WC run on CaCu₆Ge₂ [P4/mmm] finished: density of states within about 0.2 eV of the Fermi energy = 0.291 states/eV per atom
r²SCAN run on FePd₂Ni [I4/mmm] finished: magnetic moment per atom = 1.17 μB/atom
r²SCAN run on KPbBr₃ [Pnma] finished: calculated band gap E_g = 3.72 eV
PBEsol run on Hf₂Fe₇ [C2/m], under +2.25% shear between [100] and [010] finished: density of states within about 0.2 eV of the Fermi energy = 0.988 states/eV per atom, spin polarisation in the vicinity of the Fermi level = -21.22 %, maximum site-projected spin moment = 2.113 Bohr magnetons, strain energy E_s = 1.170 meV per atom, shear stress component = 1.293 GPa
EV93 run on Ni₃AuAl₂ [P6/mmm], using the Ni₃AuIn₂ cell parameters finished: spin polarisation in the vicinity of the Fermi level = -8.63 %
TASK run on BiTe2 [C2/m] finished: calculated minimum direct band gap = 0.795 eV
BEEF-vdW run on Fe₃Co [Immm], +1.5% biaxial strain parallel to (010) finished: density of states within about 0.2 eV of the Fermi energy = 0.476 states/eV per atom, mean Fermi velocity ⟨v_F⟩ = 4.614 10⁵ m/s, spin polarisation in the vicinity of the Fermi level = -32.69 %, maximum site-projected spin moment = 2.680 Bohr magnetons
HSE06 run on Sr₄P₂ClI [R-3m] finished: calculated minimum direct band gap = 2.435 eV
r²SCAN run on Sc8AsPBi6 [Immm], -1% biaxial strain in the (100) plane finished: a = 8.303 angstrom, b lattice parameter = 8.260 angstrom, c-axis lattice parameter = 11.61 angstrom, ρ_calc = 7.171 g/cc, mean NN distance = 2.839 angstrom, minimum distance from Bi to its nearest neighbors = 2.908 angstrom
HSE06 run on MnCoSn [Cmcm] (remark: doubtful: it relaxed to a cell whose proportions differ from the given one's by over 8%) finished: calculated band gap E_g = 0.00 eV
MACE-MPA-0 (machine-learned potential) run on LiSc₄Ir₂ [R-3m] finished: bulk modulus B = 97 GPa
AM05 run on D1a WNi₄ finished: density of states within about 0.2 eV of the Fermi energy = 0.933 states/eV per atom
SCAN+rVV10 run on AuCuFe₂O₄ [P-6m2], -1.2% biaxial strain parallel to (0001) finished: density of states within about 0.2 eV of the Fermi energy = 0.351 states/eV per atom, spin polarisation in the vicinity of the Fermi level = -57.70 %, maximum site-projected spin moment = 4.078 Bohr magnetons, strain energy E_s = 3.246 meV per atom, ⟨σ_∥⟩ (tension positive) = -3.123 GPa
HSE06 run on SrSi2-type BaSi₂, at 3 gigapascals finished: calculated minimum direct band gap = 0.360 eV [experimental value: BaSi2 (Pnma): smallest direct gap 1.39 eV (film, 500 nm, 295 K, direct absorption edge from photocurrent spectrum)]
r²SCAN run on MnNi₆Zn [P-6m2], ε_[1-100] = -3.6%, uniaxial finished: mean strain normal to the load axis = 1.217 %
LAK run on GaAlN₂ [Cm] finished: harmonic mean of the directional hole effective masses = 0.691 m_e